Crystal & Space group & Case & Functional & Result & observed \\
\hline
infinite-layer CoCaO2 & P4/mmm, No. 123 & at 4 GPa & PBEsol+DMFT & max. long-lived d moment (PM state) 2.795 μ_B; largest instantaneous d-shell magnetic moment 2.847 μ_B & - \\
C22H18B2 & P2_1/c, No. 14 & at 2 GPa & non-SCC DFTB+LJ (tight binding) & conduction-band effective mass 8.09 m0 & - \\
PdV2Si2 & P4/mbm, No. 127 & ε_biax = -0.75% in the (001) plane & PET-OMat-S (machine-learned potential) & average volume per atom 13.5 A^3/atom & - \\
face-centered cubic V & - & - & PBEsol & average volume per atom 13.4 A^3/atom & V (Im-3m): volume = 13.89 Å³/atom (diffraction) \\
TaTiO4 & P2/c, No. 13 & - & PBEsol+SOC & average DOS within approximately ±0.4 eV of the Fermi level 0.419 states/eV per atom; largest local spin magnetic moment μ_spin 0.768 μ_B; magnitude of the largest atomic orbital magnetic moment 0.021 μ_B & - \\
wolframite-type TaScO4 & - & [010] axis strained by +2.4%, remaining dimensions unchanged & vdW-DF-C09 & hole eff. mass (directional harmonic avg.) 3.073 m0 & - \\
Lu3S4 & I-43d, No. 220 & - & PBEsol & average DOS within approximately ±0.4 eV of the Fermi level 0.527 states/eV per atom & - \\
FeAsO4 & C2 & on the lattice of FePO4 & HSE06 & calculated band gap E_g 4.39 eV & - \\